{"formula": "ZrTiSi4", "sg": "Amm2", "case": "neutral Si vacancy (site 4 of 4), 30-atom cell, from the pure elements", "xc": "MACE-MPA-0 (machine-learned potential)", "formation energy E_f [eV]": 1.8}
{"formula": "monoclinic lanthanum lutetium oxide La3LuO6", "sg": "Cm", "xc": "GGA-PBE", "remark": "doubtful: it includes the strain energy of another functional's geometry", "E_f [eV/atom]": -3.3}
{"formula": "trigonal MoSeTe", "sg": "P-3m1", "case": "nanosheet, 1L", "xc": "r²SCAN", "calculated band gap [eV]": 1.4}
{"formula": "PtSn4-type IrSn4 (110) surface", "case": "5.6-Å-thick slab", "xc": "RPBE", "average DOS within approximately ±0.2 eV of the Fermi level [states/eV per atom]": 0.542}
{"formula": "trigonal C4Si3Ta", "sg": "P3m1", "xc": "GGA-PBEsol", "c33 [GPa]": 490.8, "c44 [GPa]": 67.04, "ν_VRH": 0.271, "aggregate compressional wave velocity VP [km/s]": 8.031, "transverse wave speed cT in a polycrystalline solid [km/s]": 4.502, "Debye temperature (elastic) [K]": 665.2}
{"formula": "LiGaS2", "sg": "Pmn21", "case": "(100) surface, 5.7 Å film", "xc": "HSE06@PBE", "calculated band gap [eV]": 3.3, "measured": "LiGaS2 (Pna21): optical gap 4.02 eV (at 80 K, from a Tauc plot of absorption, on a single crystal)"}
{"formula": "trigonal Ge7Si4Sn", "sg": "P3m1", "case": "neutral Ge-on-Si antisite (site 1 of 4), 36 atoms per supercell, pure elements as reference", "xc": "GGA-PBEsol", "formation energy E_f [eV]": -0.1}
{"formula": "orthorhombic hafnium niobium tungsten oxide HfNb2WO8", "sg": "Pmmm", "xc": "GGA-PBEsol", "E_f [eV/atom]": -2.6}
{"formula": "trigonal CGe2Si2Sn (11-20) surface", "sg": "P3m1", "case": "5.7-Å-thick slab", "xc": "GGA-PBEsol", "surface formation energy [J m⁻²]": 1.1}
{"formula": "triclinic In8PSb7", "sg": "P1", "case": "neutral Sb monovacancy (site 5 of 7), 32-atom supercell", "xc": "GGA-PBE", "remark": "doubtful", "total spin magnetic moment of the cell [μ_B]": 0.331, "largest local spin magnetic moment μ_spin [μ_B]": 0.084}
{"formula": "hexagonal intermetallic Fe6PtNi", "sg": "P-6m2", "xc": "revTPSS", "average DOS within approximately ±0.4 eV of the Fermi level [states/eV per atom]": 1.044, "spin polarization near EF [%]": -67.96, "largest local spin magnetic moment μ_spin [μ_B]": 2.747}
{"formula": "tetragonal intermetallic FeRu (110) surface", "sg": "P4/mmm", "case": "9.1-Å-thick slab", "xc": "RPBE", "remark": "doubtful", "E_vac − EF [eV]": 4.7}
{"formula": "hexagonal niobium rhenium silicide NbReSi (10-10) surface", "sg": "P-62m", "case": "5.9-Å-thick slab", "xc": "GGA-PBE", "average nearest-neighbor distance [Å]": 2.532, "slab thickness between the outermost nuclei [Å]": 4.351, "shortest interatomic distance [Å]": 2.373}
{"formula": "zirconium tin selenide ZrSnSe4", "case": "neutral Se-on-Sn antisite in a sheet, 36-atom supercell", "xc": "HSE06", "remark": "doubtful: the step to a band edge, which was taken from another method's bands, may not hold here", "ionization potential (IP) [eV]": 6.2}
{"formula": "monoclinic cobalt tantalum niobium oxide CoTaNbO6", "sg": "Cm", "xc": "GGA-PBEsol", "E_f [eV/atom]": -2.3}
{"formula": "α-Sn", "sg": "Fd-3m", "case": "(311) surface, 12.0 Å film, hydrogen-capped", "xc": "AM05", "excess energy per unit surface area vs. the bulk and free H2 molecules [J m⁻²]": 0.456}
{"formula": "hexagonal indium gallium selenide InGaSe2", "sg": "P6_3mc", "case": "nanosheet, 4-layer", "xc": "PBE+D3(BJ)", "direction-averaged hole mass mh (harmonic mean) [m₀]": 1.456}
{"formula": "hexagonal intermetallic Li2MgPb", "sg": "P6_3/mmc", "case": "neutral Mg monovacancy, 24 atoms per supercell, pure elements as reference", "xc": "r²SCAN", "remark": "doubtful", "formation energy E_f [eV]": 1.1}
{"formula": "monoclinic lead silicide PbSi5", "sg": "C2/m", "xc": "GGA-PBEsol", "E_f [eV/atom]": 0.2}
{"formula": "rhombohedral S4SeZn5 (11-20) surface", "sg": "R3m", "case": "5.8-Å-thick slab", "xc": "GGA-PBE", "conduction band minimum below the vacuum level [eV]": 3.7}
{"formula": "TiTaO4", "sg": "P21/c", "xc": "GGA-PBE", "average DOS within approximately ±0.4 eV of the Fermi level [states/eV per atom]": 0.464, "spin polarization near EF [%]": 61.43, "largest local spin magnetic moment μ_spin [μ_B]": 0.504}
{"formula": "hexagonal Ge3N8Si3", "sg": "P-6", "xc": "GGA-PBEsol", "a-axis length [Å]": 7.832, "c [Å]": 2.994}
{"formula": "hexagonal gallium selenide GaSe", "sg": "P-6m2", "case": "nanosheet, 1L", "xc": "PBE+D3(BJ)", "cleavage energy Ecl [J m⁻²]": 0.3}
{"formula": "Zr2Si", "sg": "I4/mcm", "case": "Sc substituting for Zr, 1 in 16", "xc": "LDA", "average DOS within approximately ±0.4 eV of the Fermi level [states/eV per atom]": 0.631}